RuCoNi2Al6 (P3m1); SevenNet-0 (machine-learned potential); K0 137 GPa
Hg₂Cd₄S₃Se₃ (P3m1); B3LYP; calculated smallest direct gap 1.238 eV
A15 Cr₃Os; PBEsol+DMFT; max. long-lived d moment (PM state) 0.312 μ_B; max. instantaneous d moment 1.986 μ_B; quasiparticle mass enhancement 1.288
Cs₂NaP (P6₃/mmc); B1WC; calculated smallest direct gap 1.361 eV
Hf₂TiN (Cmmm); r²SCAN; crystal density 10.61 g/cm3; mean distance to the closest neighbouring atom 2.177 Å; unit-cell parameter a 4.568 Å; b 9.172 Å; lattice parameter c 3.129 Å; ⟨d⟩ from the Ti site to its 2 NNs 2.284 Å
Bi₄As₂Se₃ (P3̄m1), +1.5% [11̄00] uniaxial strain; HSE06+D3; calculated band gap 0.68 eV
LaF₃ (P6₃/mmc), under uniaxial strain of +2% in the [0001] direction, other dimensions fixed; GW (G₀W₀@PBEsol); calculated band gap 10.64 eV [measured: unstrained LaF3 (P-3c1): band gap = 11.2 eV (at an unstated temperature)]
CrV2CN2 (Fmmm); r²SCAN (remark: doubtful); average volume per atom 8.9 Å3/atom
ordered ZrAuAl₀.₂₅Ga₀.₇₅ (P4̄3m), under uniaxial strain of +3% in the [001] direction, other dimensions fixed; HSE06; calculated smallest direct gap 0.849 eV; median ħω of optical transitions 3.010 eV; elastic strain energy 9.941 meV atom⁻¹; axial stress under uniaxial loading (tensile positive) 5.093 GPa
C₅FeO₅ (C2/c), at a pressure of 1 GPa; HSE06+D3 (remark: doubtful: two programs disagree under rVV10); average electron effective mass 3.21 mₑ
Ge2SeTe (P21/m); r2SCAN+rVV10; heat of formation -0.09 eV atom⁻¹
Cu₂ZnGaTe₄ (Aem2); LDA; density of states N(E) averaged over approximately EF ± 0.4 eV 0.387 states/eV per atom
Ta2SnS4Se2 (P3m1); r2SCAN+D3(BJ); heat of formation -0.80 eV atom⁻¹
MgMnO₃ (Cmcm); PBEsol (remark: not the ground state); heat of formation -2.00 eV atom⁻¹
MnFePtNi (Pmmm), at 4.5 GPa; PBEsol; longest Pt–neighbour distance in the first coordination sphere 2.584 Å; (V − V0)/V0 -2.064 %
HfSTe (P2₁/m); optB88-vdW; density of states N(E) averaged over approximately EF ± 0.2 eV 0.093 states/eV per atom